Bi2O2S (bismuth oxysulfide) (Pnnm, #58) by PBEsol → volume 17.4 Å^3/atom
HfSe3 (hafnium triselenide) (P21/m, #11) by rVV10 → volume 24.4 Å^3/atom
ordered In0.75Ga0.25Se0.75S0.25 (Pm, #6) by rVV10 → volume 28.6 Å^3/atom
Nb2CuSi2 (Immm, #71) by PET-OMAD-S (machine-learned potential) → volume 14.4 Å^3/atom
La8PtAu2 (C2/m, #12) by PET-MAD-S 1.6 (machine-learned potential) → volume 30.3 Å^3/atom
FeNi2 (I41/amd) by EAM (force field) → volume 10.4 Å^3/atom
MoNi5 (P-62m, #189) by EAM (force field) → volume 11.6 Å^3/atom
AgCuAl2Te4 (I-42m, #121) by LDA → volume 27.4 Å^3/atom
CeIr2B2C (I4/mmm) by PBEsol → volume 12.5 Å^3/atom [observed: volume = 12.79 Å³/atom (diffraction)]
Be2Zr (Cmmm, #65) by r2SCAN → volume 13.7 Å^3/atom
VPtB (Cmcm) by r2SCAN → volume 11.2 Å^3/atom
ordered CdS0.5Se0.5 (Pmmn, #59) by r2SCAN+D3(BJ)-ATM → volume 21.3 Å^3/atom